DFT results

| Compound | Space group | Case | Functional | Remark | Result | experiment |
|---|---|---|---|---|---|---|
| MgBiS2Br | - | film, in (100) orientation,, approximately 13 Å thick, indexed in the unit cell of the ordered structure | HISS | - | calculated smallest direct gap 2.324 eV | - |
| monoclinic ordered In0.5Ga0.5S | P21/m | - | DFT-HSE06 | - | calculated smallest direct gap 2.006 eV | - |
| tetragonal Tl2CdGeSe4(001) | I-42m | film thickness 6.7 Å | sX-LDA | - | calculated smallest direct gap 0.251 eV | bulk Tl2CdGeSe4 (tetragonal, I-42m): band gap 1.71 eV |
| trigonal Ga4NP3(11-20) | P3m1 | film thickness 5.5 Å | DFT-PBEsol | - | calculated smallest direct gap 1.133 eV | - |
| CsPdBr3 | C2/m | (010) surface, 5.4 Å film | DFT-r2SCAN | - | calculated smallest direct gap 1.864 eV | - |
| CuHgInTe3 | Cm | (010) surface, 11.1 Å film | DFT-r2SCAN | - | calculated smallest direct gap 0.820 eV | - |
| WMoSi2C4 | P3m1 | (11-20) surface, 7.7 Å film | DFT-PBEsol | doubtful: the gap is so narrow that the bands may be crossed or inverted | calculated smallest direct gap 0.154 eV | - |
| monoclinic Na2TlAs(010) | P21/m | film thickness 4.5 Å | HISS+SOC | - | calculated smallest direct gap 1.070 eV | - |
| Pb2SnSSe2 | P-3m1 | (11-20) surface, 8.5 Å film | DFT-HSE06 | - | calculated smallest direct gap 1.547 eV | - |
| CaZnPH | P63mc | (11-20) surface, 7.9 Å film | HISS | - | calculated smallest direct gap 2.666 eV | - |
| monoclinic PdTeO3 | P21/m | nanosheet, 2 monolayers | DFT-HSE06 | - | calculated smallest direct gap 2.776 eV; orientationally averaged effective hole mass (harmonic average) 1.393 m_e | - |
| rhombohedral cesium strontium bromide (CsSrBr3) | R-3 | - | DFT-HSE06 | - | calculated smallest direct gap 5.718 eV | - |
| orthorhombic ScCuSnSe2Te(110) | Cmcm | film thickness 11.3 Å | DFT-HSE06 | - | calculated smallest direct gap 1.406 eV | - |
| chalcopyrite silver indium selenide(110) | - | film thickness 6.4 Å | DFT-PBEsol | - | calculated smallest direct gap 1.353 eV | bulk AgInSe2 (chalcopyrite, I-42d): band gap 1.24 eV (300 K) |
| CaAgSb | Pnma | (010) surface, 6.8 Å film | HSE12 | - | calculated smallest direct gap 1.048 eV | - |
| monoclinic ZrSnSe4 | P2/c | nanosheet, 1L | DFT (LDA) | - | calculated smallest direct gap 0.528 eV | - |
| monoclinic TlGeF2Br | P21/m | - | HISS+SOC | - | calculated smallest direct gap 3.857 eV | - |
| orthorhombic YCuO3(010) | Pbcm | film thickness 18.2 Å | DFT-r2SCAN | - | calculated smallest direct gap 1.127 eV | - |
| orthorhombic HfSi2C3 | Imm2 | - | DFT-PBEsol | - | calculated smallest direct gap 0.397 eV | - |
| trigonal InGaSeTe | P3m1 | - | r2SCAN+D3(BJ)-ATM | - | calculated smallest direct gap 0.440 eV | - |
| orthorhombic mercury selenide (HgSe) | Pmmn | (001) surface, film thickness 6.4 Å | GAM | - | calculated smallest direct gap 0.302 eV | bulk HgSe (F-43m): band gap 0.0 eV (zero-gap material) |
| double perovskite Ba2CaTeO6(110) | - | film thickness 5.9 Å | HISS+SOC | - | calculated smallest direct gap 4.225 eV | - |
| tetragonal potassium uranate (K2UO4) | I4/mmm | (001) surface, film thickness 19.8 Å | HSEsol | - | calculated smallest direct gap 4.102 eV | - |
| rhombohedral indium monotelluride (InTe) | R-3m | nanosheet, 1L | r2SCAN+D4+SOC | - | calculated smallest direct gap 1.728 eV | InTe (P63/mmc): band gap 1.8 eV (film, 2 layers, scanning tunnelling spectroscopy) |